SrZnO2 in R-3m by HSE → average volume per atom 19 Å3/atom; vs measured: SrZnO2 (Pnma): volume = 13.90 Å³/atom (diffraction)
Sr3Ca5 in R-3m by optB88-vdW (remark: doubtful: it includes the strain energy of another functional's geometry) → ΔH_f 0.0 eV atom⁻¹
Ba2LaRuO6 in R-3, In on the Ru site, 1/4 substitution by r²SCAN (remark: not the ground state) → computed HOMO-LUMO gap 0.000 eV
TaRu3Si2 in P4/mmm by r²SCAN (remark: doubtful: the average over energy may be far from the value at the Fermi level itself, and can even change the other way) → D(E) averaged from about 0.4 eV below to about 0.4 eV above E_F 0.503 states/eV per atom
(100)-oriented Ga2SbS4 surface in I4/m, 10.8 Å thick layer by r²SCAN → computed E_g 0.0 eV
VIr3 in Pm-3m, Pt substituting for Ir, 1 in 24 by GGA-PBEsol → D(E) averaged from about 0.4 eV below to about 0.4 eV above E_F 0.685 states/eV per atom
NbIr3 in Pm-3m, vanadium on the Ir site, 1/24 substitution by HSE → D(E) averaged from about 0.4 eV below to about 0.4 eV above E_F 0.265 states/eV per atom
(11-20)-oriented MgLaAu2Zn2 surface in P-3m1, 6.7 Å thick layer by vdW-DF3-opt1 (remark: doubtful: it includes the strain energy of another functional's geometry) → surface energy 1.2 J m-2
Hf3C in P6322 by SevenNet-l3i5 (machine-learned potential) → elastic stiffness constant C44 44.40 GPa, ν (Hill average) 0.337, longitudinal sound velocity v_l (polycrystalline) 3.550 km/s, transverse sound velocity v_t of the polycrystalline aggregate 1.759 km/s, θ_D^el 224.4 K
(11-20)-oriented BaHfAs2 surface in P63/mmc, 10.0 Å thick layer by GGA-PBEsol → surface energy 0.9 J m-2
CrFe3Sb4 in P-3m1 by GGA-PBEsol → average volume per atom 17 Å3/atom
SrIrNiZn, (11-20) film, about 8 Å thick, with Pt for the outermost Ir by r²SCAN → D(E) averaged from about 0.2 eV below to about 0.2 eV above E_F 0.628 states/eV per atom
Cs2WOBr3Cl2 in Fmm2 by PET-MAD-S 1.6 (machine-learned potential) → average volume per atom 32 Å3/atom
In4Pb3GeTe4 in Pm by DFT-LDA (remark: doubtful: it includes the strain energy of another functional's geometry) → ΔH_f -0.1 eV atom⁻¹
Mg2In3 in R-3m by r²SCAN → a-axis length 3.406 Å, c 35.60 Å, density ρ 5.475 g/cc, mean nearest-neighbour distance 3.072 Å, shortest interatomic distance 3.069 Å
(110)-oriented InSn3Se4 surface in P4/mmm, 14.8 Å thick layer by HSE03 (remark: doubtful: it includes the strain energy of another functional's geometry) → surface energy 0.2 J m-2